DFT results

According to LDA, a 2D sheet of orthorhombic ordered Sn₀.₅Ge₀.₅Se (#26) (4 layers) (remark: doubtful) has an ionization potential (IP) of 4.9 eV. According to HSE06, rhombohedral CuCdHfSnO₆ (#146) has a largest local spin magnetic moment μ_spin of 0.673 Bohr magnetons. At the r2SCAN level, an aluminum atom occupying an indium lattice site (next to 8 In, 2 Sr and 2 Zr) in tetragonal SrZrIn₆ (#123) (8.33% Al) shows an average DOS within approximately ±0.4 eV of the Fermi level of 0.451 states/eV per atom. According to HSE06@PBE, the (112̄0) surface plane of trigonal ordered Cd₀.₅Zn₀.₅Te (#156) (4.5 Å film) has an electron affinity χ of 3.0 eV. At the r2SCAN+D3(BJ) level, the (010) surface plane of orthorhombic TlGaAlP₃ (#44) (6.0 Å film) (remark: doubtful: it includes the strain energy of another functional's geometry) shows a surface energy σ of 1.0 J/m². According to rev-vdW-DF2, triclinic Nb₃Se₂S₄ (#1) (remark: doubtful) has an average DOS within approximately ±0.4 eV of the Fermi level of 0.708 states/eV per atom. According to PBE, the (0001) surface of α-Ti (P63/mmc) (13.8 Å film) has a surface energy σ of 2.0 J/m². Experiment gives Ti (P63/mmc) a mean surface energy of 1.7 J/m². At the PBEsol level, rhombohedral NaLi₆Sc (#166) shows an average DOS within approximately ±0.2 eV of the Fermi level of 0.825 states/eV per atom. According to PBEsol, a (112̄0) thin film of ordered Mg₀.₅Zn₀.₅Se (about 8 Å thick, with Te for the outermost Se) has an ionization potential (IP) of 5.9 eV. According to PBEsol, a neutral molybdenum antisite on the hafnium site (site 1 of 2) in rhombohedral Hf₃MoC₄ (#166) (32-atom cell, from the pure elements) has a formation energy of 2.2 eV. According to r2SCAN, a neutral oxygen self-interstitial in rhombohedral ordered Al₀.₅In₀.₅GaO₃ (#146) (40-atom cell, from the pure elements) has a formation energy of 2.5 eV. At the PBE level, an aluminum atom occupying a zinc lattice site in orthorhombic ordered Hg₀.₅Zn₀.₅S₀.₅Te₀.₅ (#25) (1 in 8) shows a substitution energy E_sub of 0.1 eV. At the SCAN level, Pb substituting for Al (4-fold site) in Al2NP (R3m) (1 in 14) shows a theoretical HOMO-LUMO gap of 0.000 eV. According to PBEsol, cubic Na₂HgSn (#216) has an average DOS within approximately ±0.4 eV of the Fermi level of 0.189 states/eV per atom. At the PBE level, a neutral oxygen interstitial in hexagonal NbP (niobium phosphide) (#187) (36-atom cell, Nb-rich) (remark: doubtful: it includes the strain energy of another functional's geometry) shows a formation energy of -1.2 eV. According to PET-OMAD-S+D3(BJ) (machine-learned potential), rhombohedral ordered In₀.₅Ga₀.₅S (#160) has a mean atomic volume of 22 Å3/atom. According to PBE, a selenium atom occupying a sulfur lattice site in tetragonal CeAsS (#129) (25% Se) has a largest local spin magnetic moment μ_spin of 0.590 Bohr magnetons, an average DOS within approximately ±0.4 eV of the Fermi level of 1.459 states/eV per atom and a DOS spin polarization near EF of 71.16 %. According to r2SCAN, the (101̄0) surface plane of hexagonal ordered Si₀.₅Ge₀.₅ (#186) (10.2 Å film, hydrogen-capped) has an electron affinity χ of 3.6 eV. At the PBE level, the (100) surface plane of tetragonal SrCu₂Sb₂ (#129) (4.6 Å film) shows a nearest-neighbor distance averaged over all atoms of 2.701 Å, a film thickness (nucleus to nucleus) of 2.993 Å and a shortest interatomic distance d_min of 2.586 Å. At the HSE06@PBE level, a 2D sheet of alpha-mercuric iodide (#137) (2 layers) shows an electron affinity χ of 4.2 eV. At the HSE03 level, orthorhombic ordered Be₃Zn₀.₅Cd₀.₅O₄ (#44) (remark: doubtful: it includes the strain energy of another functional's geometry) shows a mixing energy relative to Be₃ZnO₄ and Be₃CdO₄ in the Amm2 structure of 16.58 meV atom⁻¹. At the PBE+D3(BJ) level, a sheet of Ga2TeSe (P63mc) (4 layers) (remark: doubtful) shows an ionization potential (IP) of 5.4 eV. According to PET-OMat-S (machine-learned potential), the (100) surface plane of cuprostibite (dicopper antimonide) (6.1 Å film) has a surface energy σ of 0.9 J/m². At the PBEsol level, auricupride (AuCu₃) shows a lattice constant a of 3.712 Å, a volumetric mass density of 12.59 g/cm^3, a nearest-neighbor distance averaged over all atoms of 2.625 Å and a shortest interatomic distance d_min of 2.625 Å. In the lab, AuCu3 (Pm-3m) shows a = 3.743 Å (quoted from Okamoto et al.).